First-principles data

NiPt$_{2}$Fe$_{3}$ (space group No. 12), at 3 GPa by HSE06 -> V/N 13 Å³/atom
Ni2SSe2 (space group R-3m), at 1.5 GPa by LDA -> V/N 15 Å³/atom
C$_{4}$H$_{12}$Si (space group No. 62) by CHGNet 0.3.0+D3(BJ) (machine-learned potential) -> V/N 8 Å³/atom
NaGaP (space group C2/m) by r2SCAN -> V/N 21 Å³/atom
ScLaO$_{2}$Se (space group No. 63), uniaxial strain ∥ [100]: +2.4% by r2SCAN -> V/N 18 Å³/atom
Ge$_{3}$Si (space group No. 12), uniaxial strain ∥ [100]: +0.5% by Tersoff (force field) -> V/N 22 Å³/atom
Ca2YS3 (space group P-3m1) by r2SCAN+D3(BJ)-ATM -> V/N 22 Å³/atom
ZnCr$_{4}$Mo (space group No. 216) by r2SCAN -> V/N 13 Å³/atom
Ni3Fe (space group P63/mmc) by LDA -> V/N 10 Å³/atom [measured: Ni3Fe (Pm-3m): volume 11.14 Å³/atom (diffraction)]
Pb5SnSTeSe4 (space group Cm) by MACE-MPA-0 (machine-learned potential) -> V/N 30 Å³/atom
AlLaMgO$_{4}$ (space group No. 39) by PBEsol -> V/N 13 Å³/atom
C$_{14}$H$_{14}$N$_{4}$O$_{4}$ (space group No. 2) by r2SCAN+D3(BJ) -> V/N 9 Å³/atom [measured: volume 9.93 Å³/atom (298 K, diffraction)]
W2CoAl3 (space group R-3m), +3% biaxial strain in the (0001) plane by EAM (force field) (remark: doubtful: it relaxed to a cell whose proportions differ from the given one's by over 8%) -> V/N 16 Å³/atom
Ca2Ag2AlSn3 (space group Cm), at 0.5 GPa by PBEsol -> V/N 23 Å³/atom
WIr$_{3}$O$_{8}$ (space group No. 71) by MACE-MPA-0 (machine-learned potential) -> V/N 11 Å³/atom
Sn$_{2}$VTiS$_{8}$ (space group No. 10), (001) biaxial strain, ε = +2% by rev-vdW-DF2 -> V/N 21 Å³/atom